NaPH<sub>2</sub> (space group #44)
functional: SOGGA
lowest zone-centre optic mode frequency (negative when imaginary): 101.7 cm⁻¹

CuZn<sub>2</sub>Au<sub>3</sub>Ni<sub>6</sub> (space group #12)
functional: HISS
remark: doubtful: the cell isn't fully relaxed
cell volume per atom: 13.6 A^3/atom

CuAu-type InMg
functional: TM
density of electronic states g(E) within roughly 0.2 eV on either side of the Fermi level: 0.376 states/eV per atom
average Fermi velocity: 13.31 10⁵ m/s

YScCu2O2Te2 (space group P4mm)
functional: DFT-r2SCAN
remark: without LO-TO splitting
highest-frequency Γ mode without LO–TO splitting: 504 cm⁻¹

ZrO (space group #129)
functional: DFT-HSE06
density of electronic states g(E) within roughly 0.2 eV on either side of the Fermi level: 0.223 states/eV per atom
average Fermi velocity: 4.779 10⁵ m/s

TiZn<sub>2</sub>O<sub>4</sub> (space group #74)
functional: DFT-HSE06
cell volume per atom: 10.8 A^3/atom
experiment: TiZn2O4 (P4322): volume 10.81 Å³/atom (diffraction)

WTi (space group #65)
functional: DFT-r2SCAN
crystal density: 11.98 g/cc
average nearest-neighbour interatomic distance: 2.741 Å
a-axis lattice constant: 3.174 Å
lattice constant b: 4.525 Å
unit cell dimension c: 4.470 Å
⟨d<sub>NN</sub>⟩ (Ti site, 8-fold coordination): 2.752 Å

CuNaSe (space group #187)
functional: DFT-r2SCAN
theoretical E<sub>gap</sub>: 0.29 eV

CoMn<sub>3</sub> (space group #47)
functional: MEAM (force field)
cell volume per atom: 11.9 A^3/atom

LiZrIrSn (space group F-43m)
functional: DFT-PBEsol
incompressibility: 152 GPa

Sn<sub>3</sub>Si<sub>4</sub>C<sub>3</sub> (space group #160), biaxial ε<sub>∥</sub> = +2%, (0001) plane
functional: DFT-HSE06
cell volume per atom: 18.3 A^3/atom

GaTlLi<sub>2</sub>Te<sub>4</sub> (space group #82), +2% axial strain in the [001] direction
functional: DFT-PBEsol
lowest zone-centre optic mode frequency (negative when imaginary): 34.84 cm⁻¹

MgCd3SeSTe2 (space group Pm)
functional: DFT-PBEsol
cell volume per atom: 29.7 A^3/atom

YScMg (space group #107)
functional: DFT-PBEsol
incompressibility: 45 GPa

Al4AsSb3 (space group I-42m)
functional: DFT-r2SCAN
hole eff. mass (directional harmonic avg.): 0.215 m0
largest normal-mode wavenumber at the simulation cell's Brillouin-zone center: 354.4 cm⁻¹

Sc3Ru2Cu (space group P4/mmm)
functional: HSE12
density of electronic states g(E) within roughly 0.2 eV on either side of the Fermi level: 0.456 states/eV per atom